First-principles data

Crystal	Space group	System	Theory	Remark	Result	experiment
zirconium tungsten molybdenum nitride (Zr3WMo2N6)	#156	under an applied pressure of 20 GPa	LAK	-	density of states within about 0.4 eV of the Fermi level 0.394 states/eV per atom	-
wolframite-type ScTaO4	P2/c	-	GGA-PBE	-	energy relative to the P-4m2 structure -154.4 meV/atom	-
HfZrTi2O8	Pmmm	-2% biaxial strain in the (001) plane	GGA-PBE	-	energy relative to the unstrained cell 16.94 meV/atom; mean in-plane stress, positive in tension -11.95 GPa	-
cobalt nickel silicide (CoNi3Si4)	#6	-	r²SCAN	-	density of states within about 0.2 eV of the Fermi level 0.258 states/eV per atom	-
Ge2SiN4	#9	-	LAK	doubtful	hole mass (harmonic mean over directions) 1.354 m_e	-
ordered Sn0.125Si0.375Ge0.5	#121	applied [001]–[110] shear of +3.6%	GGA-PBE	-	energy relative to the unstrained cell 5.540 meV/atom; shear stress 2.066 GPa	-
Pt3CdO6	Cmmm	-	rSCAN	-	volume 11.8 Å³/atom	-
stannic oxide	#181	-	GGA-PBEsol	-	lattice constant a 5.980 Å; lattice constant c 6.588 Å; density 3.680 g/cm³; mean distance to the nearest neighbour 1.934 Å; shortest distance from Sn to another atom 1.934 Å	SnO2 (cassiterite, P42/mnm): density 7.02 g/cm³ (mean value for mineral)
Lu2In3Al3	Pmm2	-	GGA-PBE	-	volume 21.3 Å³/atom	-
SrMg2Bi2	P-3m1	-	GGA-PBE	-	density 5.633 g/cm³; mean distance to the nearest neighbour 3.064 Å; lattice constant a 4.850 Å; lattice constant c 8.021 Å; mean distance from the Bi site to its 4 nearest neighbours 2.971 Å	-
SiGe2Sb4	#11	-	GGA-PBEsol	-	volume 31.9 Å³/atom	-
naquite (iron monosilicide)	-	-	LDA	-	formation energy -0.71 eV/atom	formation enthalpy -18.8 kcal/mol (293 K, aluminium solution calorimetry)
Mg2EuCo9 intermetallic	#194	-	PBE+U	-	formation energy 0.05 eV/atom	-
D022 VPt3	I4/mmm	-	GGA-PBEsol	-	density of states within about 0.2 eV of the Fermi level 0.925 states/eV per atom; mean Fermi velocity 3.089 10⁵ m/s; spin polarisation near the Fermi level 27.73 %; largest spin moment on one atom 0.512 μB	VPt3 (phase not stated): ordered moment 1 μB (for V, 1.7 K, atomically ordered)
Ta2O5	I4/mmm	at 10 GPa	GGA-PBEsol	-	volume 17.7 Å³/atom	Ta2O5 (Pmmm) at ambient pressure: volume 12.73 Å³/atom (diffraction)
CrNbN2	Fd-3m	-	HSE	-	largest spin moment on one atom 2.367 μB	-
CuZn2As2O8	P-1	+2.25% biaxial strain in the (010) plane, other dimensions held	GGA-PBEsol	-	net magnetic moment 0.08 μB/atom	-
rock-salt RbI	Fm-3m	at 1.5 GPa	SevenNet-l3i5 (machine-learned potential)	-	volume 46.5 Å³/atom	RbI (Fm-3m) at ambient pressure: volume 49.21 Å³/atom (diffraction)
ordered Ga0.75Al0.25As	#8	-	PET-MAD-S 1.6 (machine-learned potential)	-	volume 22.9 Å³/atom	-
Ta	Im-3m	-	GGA-PBEsol	-	density of states within about 0.2 eV of the Fermi level 1.356 states/eV per atom; mean Fermi velocity 5.896 10⁵ m/s	-
In4GeO8	#12	-	HSE	-	theoretical band gap 2.69 eV	-
In2PAs	P-4m2	+2% uniaxial strain along [001]	GGA-PBEsol	-	mean transverse strain -0.660 %	-
BaCu2S2	I4/mmm	-1% uniaxial strain along [100]	PET-MAD-S 1.6 (machine-learned potential)	-	energy relative to the unstrained cell 0.751 meV/atom; uniaxial stress, positive in tension -1.282 GPa	-
Er3Ni4Sn4 intermetallic	#217	-	GGA-PBE	-	volume 20.4 Å³/atom	-
AgCu2Al3	Fmm2	-	r²SCAN	-	density of states within about 0.2 eV of the Fermi level 0.287 states/eV per atom	-
NbWSe3Te	#156	-1.5% isotropic strain within the (0001) plane	LDA	-	density of states within about 0.2 eV of the Fermi level 0.788 states/eV per atom	-
lanthanum gadolinium vanadium oxide (LaGdV2O6)	#123	-	SevenNet-0 (machine-learned potential)	not the ground state	volume 12.2 Å³/atom	-
titanium hafnium niobium nitride (TiHfNbN3)	#156	lattice parameters set to TiTaNbN3 values	GGA-PBE	-	density of states within about 0.2 eV of the Fermi level 0.379 states/eV per atom	-
LiPd4CuAl2 intermetallic	#166	-	PET-OMat-S (machine-learned potential)	-	formation energy -0.72 eV/atom	-
TiSSe	-	atomically thin sheet	GGA-PBEsol	-	work function 5.52 eV	-
YVSe2Te2	#187	-	PBE+D3(BJ)	-	density of states within about 0.4 eV of the Fermi level 0.701 states/eV per atom; largest spin moment on one atom 1.554 μB	-
ordered Ge0.5Si2.5N4	#6	-1.5% isotropic strain within the (001) plane	GFN1-xTB (tight binding)	-	mean electron effective mass 0.83 m_e	-